Compound	Space group	System	measured	Functional	Remark	Result
tetragonal SnNbBa2O6	#123	-	-	DFT (PBE)	doubtful	density of states within about 0.2 eV of the Fermi level 0.102 states/eV per atom
PbNdZnTaO6	F-43m	at 5 GPa	-	DFT (PBE)	-	calculated band gap 0.0 eV
MoSeS	C2/m	-1% biaxial strain in the (100) plane	-	r²SCAN+D3(BJ)	-	hole mass (harmonic mean over directions) 0.894 m_e; energy relative to the unstrained cell 3.329 meV/atom; mean in-plane stress, positive in tension -2.643 GPa
bixbyite In2O3	#206	-	band gap 2.9 eV (cubic bixbyite)	HSE06@PBE	-	calculated smallest direct gap 2.518 eV